Computed values

Crystal & Space group & Case & Theory & Remark & Computed smallest direct gap [eV] & measured \\
\hline
rock-salt SrO & Fm-3m & - & GW (G0W0@PBE) & - & 5.242 & smallest direct gap 5.79 eV (NaCl structure, 2 K, at X) \\
zincblende Si$_{0.5}$Ge$_{0.5}$ & F$\bar{4}$3m, No. 216 & - & WC & - & 1.591 & - \\
SiO2 & Fd-3m & -1.2% uniaxial strain along [001] & r2SCAN+rVV10 & - & 5.789 & unstrained SiO2 (P42/mnm): optical gap 8.75 eV (single crystal, 290 K, optical absorption threshold) \\
bismuth lead tantalum oxide (BiPb$_2$TaO$_6$) & Amm2, No. 38 & - & r2SCAN+rVV10 & doubtful: it relaxed to a cell whose proportions differ from the given one's by over 8% & 2.071 & - \\